Formula & Space group & System & Method & Remark & Result & measured \\
\hline
CuSnF$_6$ & P$\bar{3}$1c, No. 163 & - & r2SCAN+rVV10 & doubtful: the average over energy may be far from the value at the Fermi level itself, and can even change the other way & average DOS within approximately ±0.4 eV of the Fermi level 0.332 states/eV per atom & - \\
C49 HfGe$_2$ & - & under uniaxial strain of +3% in the [100] direction & PET-OMAD-S (machine-learned potential) & - & volume 18 Å3/atom & unstrained HfGe2 (Cmcm): volume 18.03 Å³/atom (diffraction) \\
VTe$_2$ & P$\bar{6}$m2, No. 187 & - & mBEEF & - & calculated E$_g$ 0.2 eV & - \\
SbAs$_3$Se$_6$ & P2$_1$/m, No. 11 & under uniaxial strain of +1.6% in the [100] direction & rev-vdW-DF2 & - & calculated E$_g$ 0.5 eV & - \\
ordered Cd$_{0.125}$Hg$_{0.125}$Zn$_{0.75}$Te & Cm, No. 8 & - & PBEsol+D3(BJ) & doubtful: it includes the strain energy of another functional's geometry & ΔE$_f$ -0.1 eV/atom & - \\
β-AgGaO$_2$ & - & +3.6% shear deformation between [001] and [010] & hybrid DFT (HSE06) & - & calculated E$_g$^dir 1.933 eV; median energy of optical excitations 9.708 eV; strain energy 1.680 meV atom⁻¹; shear stress component 1.083 GPa & unstrained AgGaO2 (β, cristobalite structure, Pna21): band gap 2.18 eV \\
Au$_5$NiP & P4/mmm, No. 123 & - & DFT (r2SCAN) & - & bulk modulus B$_0$ 133 GPa & - \\
Mn$_3$Sn & Pm$\bar{3}$m, No. 221 & - & r2SCAN+SOC & not the ground state & average DOS within approximately ±0.2 eV of the Fermi level 1.059 states/eV per atom; maximum site-projected spin moment 3.746 Bohr magnetons; maximum absolute site-resolved orbital moment m$_{orb}$ 0.007 Bohr magnetons & Mn3Sn (P63/mmc): ordered moment 3 μB (for Mn, by neutron diffraction) \\
PdNiInSb & P4mm, No. 99 & - & SevenNet-0 (machine-learned potential) & - & volume 19 Å3/atom & - \\
rhombohedral perovskite KNbO$_3$ & - & +1.5% shear deformation between [11$\bar{2}$0] and [1$\bar{1}$00] & optPBE-vdW & - & strain energy 0.635 meV atom⁻¹; shear stress component 1.015 GPa & - \\
Rb$_2$MgMnF$_6$ & P4/mmm, No. 123 & ε$_{biax}$ = +1.5% in the (001) plane & DFT-PBEsol & not the ground state & volume 14 Å3/atom & - \\
Nb$_2$WReS$_8$ & Pm, No. 6 & - & hybrid DFT (HSE06) & doubtful: it includes the strain energy of another functional's geometry & ΔE$_f$ -1.0 eV/atom & - \\